First-principles data

BLYP gives a free-standing 2D crystal of tungstenite (tungsten(IV) sulfide) (P6₃/mmc) (1L) an electron affinity of 3.6 eV. Measurements on WS2 (R3m) find an electron affinity of 3.62 eV (film, 1 layer, inverse photoemission with UPS).
MACE-MPA-0 (machine-learned potential) gives BaSrRuSnO₆ (I4̄) a highest zone-centre vibration of the computed cell of 649.2 cm⁻¹ and an energy of mixing from Sr2RuSnO6 and Ba2RuSnO6 in the I4/m structure of 8.687 meV/atom.
DFT (r2SCAN) gives the Ni₃Sn₄ (001) surface (C2/m) (10.0 Å thick layer) a density of states within about 0.2 eV of the Fermi level of 0.544 states/eV per atom.
DFT (PBEsol) gives the In₂NAs (112̄0) surface (R3m) (5.8 Å thick layer) a calculated smallest direct gap of 0.632 eV.
DFT (r2SCAN) predicts that the ordered Si₀.₂₅Ge₀.₇₅ (112̄0) surface (P3m1) (4.0 Å slab, dangling bonds saturated with H) has an electron affinity of 2.7 eV.
PBEsol+D3(BJ) gives the 2H-germanium (112̄0) surface (4.0 Å slab, dangling bonds saturated with H) an electron affinity of 2.4 eV.
DFT (PBE) gives a tellurium dopant on an antimony site (Te_Sb) in Al₄P₂AsSb (R3m) (substitution level 1/4) a substitution energy of 0.1 eV.
HSEsol gives YAl₃In₂N₆ (P3m1) a calculated widest gap near the Fermi level of 2.178 eV and a calculated gap between filled and empty levels of 2.178 eV.
DFT (PBEsol) predicts that the full-Heusler Co₂ZrGa (110) surface (Fm3̄m) (4.2 Å thick layer) has a mean distance to the nearest neighbour of 2.404 Å, a distance between the film's outermost nuclei of 2.377 Å and a shortest distance between two atoms of 2.384 Å.
DFT (PBE) gives the Zr₂CN (010) surface (C2/m) (4.9 Å thick layer) a surface energy of 3.1 J/m2.
PBE+D3(BJ) predicts that an antimony dopant on a molybdenum site (Sb_Mo) (next to 3 S and 3 Se) in ordered MoS₁.₅Se₀.₅ (Pmn2₁) (12.5% Sb-doped) has a net spin moment of the cell of 0.996 μB and a largest spin moment on one atom of 0.226 μB.
SevenNet-l3i5 (machine-learned potential) predicts that CuAu-ordered In₀.₅Ga₀.₅Sb has a shear modulus (Hill average) of 14.84 GPa, a Young's modulus (Hill average) of 38.64 GPa, an energy of mixing from InSb and GaSb in the F-43m structure of -1.185 meV/atom, a Poisson's ratio (Hill average) of 0.302, a longitudinal speed of sound in a polycrystal of 3.121 km/s and a transverse speed of sound in a polycrystal of 1.663 km/s.